| Crystal | Symmetry | Case | Method | Remark | Result | experiment |
|---|---|---|---|---|---|---|
| MnP-type NiSi | Pnma | - | PBE | - | lattice parameter along the a axis 5.197 Å; length of lattice vector b 3.340 Å; c-axis lattice parameter 5.631 Å; density 5.896 g/cm3; average nearest-neighbor distance 2.288 Å; separation of the closest pair of atoms 2.288 Å | a = 5.175, b = 3.332, c = 5.609 Å (diffraction, on the paper's own axes), density 5.86 g/cm³ (B31 (MnP type)) |
| GeNiPtSi | Pmn2₁ | - | PBE | doubtful: it includes the strain energy of another functional's geometry | formation energy from the elements -0.47 eV atom⁻¹ | - |
| Au₄GePb | I4̄m2 | - | WC | - | computed bandgap energy 0.00 eV | - |
| CGe₄PbSi₃Sn | Cm | - | r²SCAN | - | computed bandgap energy 0.00 eV | - |
| CaLa5 | C2/m | - | PBEsol | - | formation energy from the elements 0.03 eV atom⁻¹ | - |
| Cd3ZnSe2Te2 | Cmm2 | - | PBEsol | - | computed bandgap energy 0.48 eV | - |
| GeSiTi(110) slab | F222 | 6.4 Å thick | PBE | - | average nearest-neighbor distance 2.480 Å; film thickness (nucleus to nucleus) 6.027 Å; separation of the closest pair of atoms 2.434 Å | - |
| Au2Pb | C2/m | under +2.4% of biaxial strain in the (110) plane | PBEsol | - | lattice parameter along the a axis 9.808 Å; length of lattice vector b 5.759 Å; c-axis lattice parameter 5.474 Å | - |
| In₇Te₁₀ | R32 | point defect Sb_Te (site 2 of 5), 1 in every 20 substituted | r²SCAN | - | computed largest energy gap near the Fermi level 1.429 eV; computed energy gap between occupied and unoccupied states 0.000 eV | - |
| CdSe₂Zn | R3m | point defect V_Se⁰ (next to 3 Cd and 1 Zn), +2% equibiaxial strain in (0001) ∥ cubic {111}, supercell size: 28 atoms, pure elemental reservoirs | PET-OMat-S (machine-learned potential) | - | ΔEf 2.06 eV | - |
| HfSe₈Sn₃ | P3̄m1 | freestanding sheet, 1 layer thick | HSE06@PBE | - | CBM depth below vacuum 5.57 eV | - |
| ScAl2N3 | P63mc | C substituting for N (next to 3 Al and 1 Sc), 4.17% C | PBE | - | computed largest energy gap near the Fermi level 1.943 eV; computed energy gap between occupied and unoccupied states 0.429 eV | - |
| Al₄Ni₃ | P1̄ | point defect V_Ni⁰ (8-fold site), 35-atom supercell | LDA | - | N(E) within ~0.4 eV of EF 0.493 states/eV per atom | - |
| Fe(001) slab | Fm3̄m | 8.5 Å thick | PBEsol | doubtful | N(E) within ~0.2 eV of EF 2.257 states/eV per atom | - |
| Cd₅S₂SeTe₂ | R3m | - | PBEsol | doubtful | G_Hill 13.39 GPa; VRH Young's modulus 36.80 GPa; C11 69.20 GPa; C12 41.10 GPa; C13 35.08 GPa; C33 79.00 GPa | - |
| BiSb₃Se₂Te₄ | - | point defect V_Se⁰ (next to 1 Bi and 5 Sb) in a sheet, 20-atom supercell | PBE | - | CBM depth below vacuum 4.11 eV | - |
| HfZrTiSiO8 | I-4m2 | - | PBE | - | electron band mass 1.62 m0 | - |
| SnSb | P4/mmm | (100) surface, 15.5 Å film | PET-MAD-S 1.6 (machine-learned potential) | - | γ_surf 0.36 J/m2 | - |
| Cr₂F₅ | C2/c | - | PBE | - | largest local magnetic moment (spin contribution) 3.936 Bohr magnetons | ordered moment 2.66 μB (for Cr, 2 K, neutron powder diffraction) |
| AlGaPSb(112̄0) slab | P3m1 | 12.3 Å thick | HSE06 | - | ionization potential (IP) 5.11 eV | - |
| HfSi₂Ti | Pmc2₁ | - | LDA | doubtful: it includes the strain energy of another functional's geometry | formation energy from the elements -0.85 eV atom⁻¹ | - |
| B1 CZr | - | - | PBE | - | formation energy from the elements -0.93 eV atom⁻¹ | formation enthalpy -47 kcal/mol (single crystal, 298.15 K) |
| orthorhombic tridymite (O₂Si) | C222₁ | (110) surface, 8.8 Å thick | PBE | - | γ_surf 1.53 J/m2 | O2Si (amorphous): mean surface energy 0.26 J/m² (296 K, total surface energy, anhydrous, heat of solution) |
| Th2Ag | I4/mcm | (101) surface, 9.1 Å film | r²SCAN | - | N(E) within ~0.2 eV of EF 1.252 states/eV per atom | - |